compound; space group; system; functional; remark; result; observed
VMoSe3Te; P3m1; -; rVV10; -; net magnetic moment μ 0.15 μB per atom; -
cubic O3RaSn; Pm-3m, #221; -; r²SCAN+D3(BJ)-ATM; doubtful; directionally averaged hole effective mass (harmonic mean) 1.101 m_0; -
tetragonal Hf3Sn2Zr; P-4m2, #115; -1.5% biaxial strain in the (001) plane; HSE12s; -; calculated E_g 0.00 eV; -
orthorhombic Cu2GeS2Te; Imm2, #44; +2% uniaxial strain along [010]; PBEsol+D3(BJ); -; "energy relative to the unstrained structure 2.183 meV atom⁻¹; σ (uniaxial, tension positive) 1.782 GPa"; -
BaLa; P-6m2; -; HSEsol; -; calculated E_g 0.00 eV; -
monoclinic In4Sc4TiZr3; C2/m, #12; -; HISS; doubtful: the reference from which the result counts may be unsound; mixing energy relative to ScZrIn and ScTiIn in the P63/mmc structure -39.74 meV atom⁻¹; -
monoclinic CMo3N3Ru; Pm, #6; -; r2SCAN meta-GGA; -; "length of lattice vector a 4.984 Å; b-axis length 2.872 Å; cell length c 5.718 Å; mass density 9.001 g cm⁻³; mean distance to the closest neighbouring atom 2.071 Å; conventional unit cell angle β 93.24 °"; -
Pb2ZrTiO6; Cm; -; DFT (PBEsol); -; "directionally averaged hole effective mass (harmonic mean) 0.534 m_0; G_VRH 35.70 GPa; VRH Young's modulus 97.26 GPa; polycrystalline Poisson's ratio ν (Hill average) 0.362; polycrystalline longitudinal sound velocity 4.561 km/s"; PbZr0.5Ti0.5O3 (alloy): shear modulus 30 GPa (ceramic, sample possibly porous)
hexagonal BiCa3N; P6_3/mmc, #194; -; DFT-LDA; -; volume per atom 23.1 Å^3/atom; BiCa3N (Pm-3m): volume 23.36 Å³/atom (diffraction)
AlSbO4; P2/c; -; r2SCAN meta-GGA; -; calculated E_g 3.08 eV; -
Ta4ZnC2S; P-6m2; -; HSE06 hybrid DFT; -; calculated E_g 0.00 eV; -
trigonal Al2AsGa2P3; P3m1, #156; -; PET-OMat-S (machine-learned potential); -; formation energy from the elements -0.49 eV per atom; -
tetragonal AlCuIrZn; I-4m2, #119; -; r2SCAN meta-GGA; -; "mass density 10.97 g cm⁻³; mean distance to the closest neighbouring atom 2.617 Å; length of lattice vector a 3.861 Å; cell length c 7.071 Å; Al-site bond length averaged over the 12 nearest neighbours 2.655 Å"; -
SrZn2F6; C2/m; +1.2% biaxial strain in the (001) plane; r2SCAN meta-GGA; -; volume per atom 14.8 Å^3/atom; -
tetragonal LaN2STa; P4mm, #99; -; DFT (PBEsol); doubtful: two programs disagree under PBEsol; directionally averaged hole effective mass (harmonic mean) 3.818 m_0; -
tetragonal Ag2MnSe4Sn; I-42m, #121; -; SevenNet-l3i5 (machine-learned potential); -; softest optical mode frequency at q = 0 (negative if unstable) 34.33 cm-1; -
trigonal CN5Ta5V; P3m1, #156; -; SevenNet-0 (machine-learned potential); without LO-TO splitting; highest-frequency Γ mode without LO–TO splitting 670 cm-1; -
CuGa2AsS2; I-4m2; -; r²SCAN+D3(BJ); -; volume per atom 19.7 Å^3/atom; -
dhcp Pd; P63/mmc; +1.6% uniaxial strain along [11-20], other dimensions held; HSE12s; -; calculated E_g 0.00 eV; unstrained Pd (phase not stated): band gap 0 eV (a metal, no gap)
TeAsF; P3m1; -; HSE06+D3; -; calculated E_g 1.97 eV; -
orthorhombic AlRu2Sc2; Immm, #71; -0.8% biaxial strain in the (001) plane; PBEsol+DMFT; -; "largest paramagnetic-state d-shell local moment at long times 0.092 Bohr magnetons; largest instantaneous d-shell moment m_inst 1.454 Bohr magnetons; mass enhancement m*/m 1.108"; -
rhombohedral Te2Zr; R-3m, #166; at 3 GPa; SCAN+rVV10; -; "D(E) averaged from about 0.2 eV below to about 0.2 eV above E_F 0.279 states/eV per atom; mean Fermi speed 5.666 10⁵ m/s"; -
tetragonal Br2Cl2CsGeRb; I4mm, #107; -; r2SCAN meta-GGA; doubtful: the cell and its end members may not have kept one structure; mixing energy relative to CsRbGeBr4 and CsRbGeCl4 in the I4mm structure 21.20 meV atom⁻¹; -
cubic Ru3V; Pm-3m, #221; -; DFT (PBEsol); -; resistivity ρ at 300 K 15.5 μΩ cm; -
tetragonal CoSiTa4; I422, #97; -; DFT (PBEsol); -; formation energy from the elements -0.47 eV per atom; -
tetragonal Li2NaRbS2; P4mm, #99; -; DFT (PBEsol); -; elastic-constant Debye temperature T_D 286.6 K; -
orthorhombic B4InTi3; Pmmm, #47; -; DFT (PBEsol); -; volume per atom 10.8 Å^3/atom; -
monoclinic MgO6V2; C2/m, #12; -0.8% biaxial strain in the (001) plane; DFT (PBEsol); doubtful: this method may have relaxed the cell to another structure than the given one; ε(0) 11.4; -
hexagonal InYZr; P6_3/mmc, #194; on the lattice of ScZrIn; r2SCAN meta-GGA; -; (ρλ)_c 6.804 10⁻¹⁶ Ω m²; -
Fe5Al4Si; P4/mmm; -; PBEsol+DMFT; -; "largest paramagnetic-state d-shell local moment at long times 0.576 Bohr magnetons; largest instantaneous d-shell moment m_inst 1.716 Bohr magnetons; mass enhancement m*/m 1.612"; -
hexagonal NiRu2; P-62m, #189; -; HISS; -; D(E) averaged from about 0.2 eV below to about 0.2 eV above E_F 0.819 states/eV per atom; -
rhombohedral F6KRh; R-3, #148; -; r2SCAN meta-GGA; -; net magnetic moment μ 0.25 μB per atom; -